Simulation summary

Experimentally, Cu1 F1 Se1 Sr1 (P4/nmm) has a band gap of 2.8 eV (film, UV-vis-NIR optical transmission). With DFT (PBEsol), we obtain for Cu1 F1 Se1 Sr1 (P4/nmm) (+1.5% biaxial strain in the (001) plane) a calculated E<sub>g</sub> of 1.24 eV.